Calculations on srebrodolskite (dicalcium ferrite) with r2SCANh yield a μ_spin(Fe) of 3.88 Bohr magnetons. Experiment gives it an ordered moment of 4.5 μB (for Fe, 4.2 K).

With vdW-DF3-opt2, we obtain for hexagonal iron germanide a μ_spin(Fe) of 1.45 Bohr magnetons. Measurements on it find an ordered moment of 1.7 μB (hexagonal, for Fe, neutron diffraction).

Calculations on FeCr2O4 in Fd-3m with r2SCANh yield a μ_spin(Fe) of 3.30 Bohr magnetons and a μ_spin(Cr) of 2.45 Bohr magnetons.

Calculations on orthorhombic iron diselenide with r2SCAN+D4 yield a μ_spin(Fe) of 0.00 Bohr magnetons.

Calculations on orthorhombic iron oxychloride in Pmmn, no. 59 with DFT (LDA) yield a μ_spin(Fe) of 0.81 Bohr magnetons.

Calculations on antiperovskite tetrairon nitride with DFT-HSE06 yield a μ_spin(Fe) of 3.24 Bohr magnetons. In experiments on it, the ordered moment is 3 μB (perovskite type, for Fe, Fe(e) site).

Calculations on ferberite (iron tungstate) in P2/c, no. 13 with DFT-r2SCAN yield a μ_spin(Fe) of 3.40 Bohr magnetons. In the lab, it shows an ordered moment of 4.75 μB (for Fe, at 30 K, by neutron diffraction, on a powder).

With r2SCAN+D3, we obtain for Ca3Fe2Si3O12 in Ia-3d a μ_spin(Fe) of 3.98 Bohr magnetons.

With vdW-DF3-opt2, we obtain for FeI2 in P-3m1 a μ_spin(Fe) of 3.38 Bohr magnetons. Experimentally, it has an ordered moment of 3.7 μB (for Fe).

Calculations on calcite-type iron carbonate with rev-vdW-DF2 yield a μ_spin(Fe) of 3.35 Bohr magnetons. Experimentally, it has an ordered moment of 5 μB (calcite type, for Fe, neutron diffraction).

Calculations on B1 iron(II) oxide (on the r2SCAN+U structure) with r2SCAN with its own U and V yield a μ_spin(Fe) of 3.42 Bohr magnetons. When it is measured, the ordered moment is 4.03 μB (for Fe, for the composition Fe₀.₉₉O, at 8 K, by neutron diffraction, on a powder).

With DFT-r2SCAN, we obtain for FeAl2O4 in Fd-3m a μ_spin(Fe) of 3.24 Bohr magnetons.

With HSEsol, we obtain for monoclinic bismuth iron molybdate a μ_spin(Fe) of 3.85 Bohr magnetons.

With r2SCAN+D3, we obtain for L12-ordered Fe₃Pt a μ_spin(Fe) of 3.09 Bohr magnetons and a μ_spin(Pt) of 0.39 Bohr magnetons. Measurements on Fe3Pt (Pm-3m) find an ordered moment of 2.7 μB (ordered fcc, for Fe) and an ordered moment of 0.5 μB (ordered fcc, for Pt).

Calculations on orthorhombic iron disilicide with OFR2 yield a μ_spin(Fe) of 0.00 Bohr magnetons.

With r2SCAN0, we obtain for orthorhombic BaFe₂Se₃ in Pnma, no. 62 a μ_spin(Fe) of 3.56 Bohr magnetons. Experiment gives it an ordered moment of 2.8 μB (orthorhombic Pnma, powder, for Fe, neutron scattering).

With AM05, we obtain for orthorhombic Fe₇C₃ in Pnma, no. 62 a μ_spin(Fe) of 1.71 Bohr magnetons.

With BLYP, we obtain for orthorhombic BaFeF₄ in Cmc2₁, no. 36 a μ_spin(Fe) of 3.29 Bohr magnetons. When it is measured, the ordered moment is 4.1 μB (for Fe, 4.2 K).

With DFT (LDA), we obtain for trigonal iron(II) bromide in P3̄m1, no. 164 a μ_spin(Fe) of 3.35 Bohr magnetons. Measurements on it find an ordered moment of 4.2 μB (for Fe, 4.2 K).

Calculations on Bi2Fe4O9 in Pbam with PBE+U yield a μ_spin(Fe) of 3.85 Bohr magnetons and a μ_spin(O) of 0.17 Bohr magnetons. In the lab, it shows an ordered moment of 3.52 μB (single crystal, for Fe, 15 K, single-crystal neutron diffraction).

Calculations on inverse Heusler Fe₂CoSi in F4̄3m, no. 216 with r2SCAN+D4 yield a μ_spin(Fe) of 2.80 Bohr magnetons and a μ_spin(Co) of 1.18 Bohr magnetons.

With revTPSS, we obtain for neodymium orthoferrite perovskite (remark: 4f moments left out) a μ_spin(Fe) of 3.63 Bohr magnetons. As measured, it has an ordered moment of 4.57 μB (orthorhombic perovskite, powder, for Fe, neutron diffraction).

With LAK, we obtain for pyrite iron disulfide a μ_spin(Fe) of 3.48 Bohr magnetons.

With r2SCAN+D4, we obtain for L10 FePt in P4/mmm a μ_spin(Fe) of 3.28 Bohr magnetons and a μ_spin(Pt) of 0.40 Bohr magnetons. As measured, it has an ordered moment of 2.8 μB (for Fe, by neutron diffraction, on a bulk sample).